At the PBE level, tungsten dioxide in Pa-3, cubic shows a D(E) averaged from about 0.4 eV below to about 0.4 eV above EF of 1.029 states/eV per atom.
At the LDA level, W2GeSi3 in I4_1md, tetragonal (+1% uniaxial strain along [001]) shows a D(E) averaged from about 0.4 eV below to about 0.4 eV above EF of 0.169 states/eV per atom, a strain energy of 1.970 meV atom⁻¹ and an axial stress under uniaxial loading (tensile positive) of 4.610 GPa.
At the PBE level, AgMn3N in P-4m2, tetragonal shows a D(E) averaged from about 0.4 eV below to about 0.4 eV above EF of 0.781 states/eV per atom and a largest local spin magnetic moment μ_spin of 3.112 μB. In experiments on AgMn3N (Pm-3m), the ordered moment is 3.1 μB (powder, for Mn, 4.2 K, neutron diffraction).
According to r2SCAN, Ti2PdSi3 in C222 has a D(E) averaged from about 0.4 eV below to about 0.4 eV above EF of 0.698 states/eV per atom.
At the PBEsol level, Zn3Mn in P4/mmm, tetragonal (-0.8% biaxial strain in the (001) plane) shows a D(E) averaged from about 0.4 eV below to about 0.4 eV above EF of 0.426 states/eV per atom, a largest local spin magnetic moment μ_spin of 2.520 μB, a strain energy of 1.052 meV atom⁻¹ and an average of the two in-plane principal stresses (tension taken as positive) of -1.224 GPa. In experiments on unstrained Zn3Mn (α), the ordered moment is 2.5 μB (for Mn, neutron diffraction).
According to r2SCAN, Ta3CP2 in Amm2, orthorhombic has a D(E) averaged from about 0.4 eV below to about 0.4 eV above EF of 0.338 states/eV per atom.
According to rVV10, MoWSn2S8 in Pmm2, orthorhombic (-4.5% biaxial strain in the (100) plane) has a D(E) averaged from about 0.4 eV below to about 0.4 eV above EF of 0.342 states/eV per atom, a strain energy of 26.52 meV atom⁻¹ and an average of the two in-plane principal stresses (tension taken as positive) of -4.942 GPa.
At the PBE level, NbHfSi2O8 in I-4m2, tetragonal (remark: doubtful) shows a D(E) averaged from about 0.4 eV below to about 0.4 eV above EF of 0.234 states/eV per atom.